Computed values

We ran PET-OMAD-S (machine-learned potential) on KGaSe2 [I-42d] and found that its cell volume per atom is 28 A^3/atom.

We ran r2SCAN meta-GGA on anti-NiAs-type NbN (at 1.5 gigapascals) and found that its cell volume per atom is 11 A^3/atom. In the lab, NbN (P63/mmc) at ambient pressure shows a volume of 10.55 Å³/atom (diffraction).

When trigonal HgCd2S2Te [P3m1] is calculated with Stillinger-Weber (force field), the cell volume per atom is 28 A^3/atom.

When hexagonal MoAu5 [P-62m] (+2% biaxial strain parallel to (0001)) is calculated with HSE06 hybrid DFT (remark: doubtful: the cells may be in different spin or electronic states, so their differences needn't come from the stated change), the cell volume per atom is 18 A^3/atom.

We ran rev-vdW-DF2 on monoclinic ZrPt2SSe5 [Cm] and found that its cell volume per atom is 22 A^3/atom.

We ran MACE-MPA-0 (machine-learned potential) on tetragonal CaNiN [P4/mmm] (+0.8% strain applied along the [001] axis) and found that its cell volume per atom is 15 A^3/atom. Experiment gives unstrained CaNiN (P42/mmc) a volume of 14.98 Å³/atom (diffraction).

We ran N12 on Ru4NiGe5 [C2/m] and found that its cell volume per atom is 13 A^3/atom.

We ran DFT (PBEsol) on tetragonal YFeGa [P4/nmm] (+2% biaxial strain parallel to (110)) and found that its cell volume per atom is 19 A^3/atom.

When Au4Pb [I4/m] is calculated with r2SCAN meta-GGA, the cell volume per atom is 20 A^3/atom.

We ran r2SCAN meta-GGA on rhombohedral PbTl2MoWO8 [R3m] and found that its cell volume per atom is 18 A^3/atom.

When orthorhombic V3Hf4Ga [Pmmm] is calculated with r2SCAN meta-GGA (remark: doubtful), the cell volume per atom is 19 A^3/atom.

We ran HSE06 hybrid DFT on In2HfBr2I4 [C2/m] (+1.5% biaxial strain in the (100) plane) and found that its cell volume per atom is 41 A^3/atom.

We ran DFT (PBEsol) on spinel NiCo2S4 (-3% biaxial strain parallel to (001)) and found that its cell volume per atom is 13 A^3/atom.

When hexagonal ZnTe [P6422] (-3% biaxial strain parallel to (10-10)) is calculated with DFT (PBEsol), the cell volume per atom is 24 A^3/atom. As measured, unstrained ZnTe (F-43m) has a volume of 28.22 Å³/atom (diffraction).

When cubic Zn4STe3 [P-43m] is calculated with r2SCAN meta-GGA, the cell volume per atom is 26 A^3/atom.

When Pt2NiAgAl6 [P3m1] is calculated with MACE-MPA-0 (machine-learned potential), the cell volume per atom is 16 A^3/atom.